* triiron aluminide in No. 194: MGGAC computed bandgap 0.00 eV; vs experiment: Fe3Al (Fm-3m): band gap 0 eV (metallic, no gap)
* beta-cobalt pyroarsenate(110) slab, 5.0-Å-thick slab: DFT-PBEsol E_vac − E_F 5.56 eV
* ceria (cerium(IV) oxide): DFT-PBEsol polycrystalline longitudinal elastic wave velocity v_l 6.426 km s⁻¹, transverse wave speed c_T in a polycrystalline solid 3.329 km s⁻¹, Θ_D (elastic) 470.6 K; vs experiment: longitudinal speed of sound 6.357 km/s (cubic fluorite, ceramic, ultrasonic time of flight in Paris-Edinburgh press), transverse speed of sound 3.39 km/s (cubic fluorite, ceramic, ultrasonic time of flight in Paris-Edinburgh press), Debye temperature 455 K (polycrystal, calorimetric, T^3 term of the heat capacity below 10 K)
* Cd3Hg2SeTe4(100) slab in No. 44, 4.6-Å-thick slab: DFT-r2SCAN E_vac − E_CBM 3.69 eV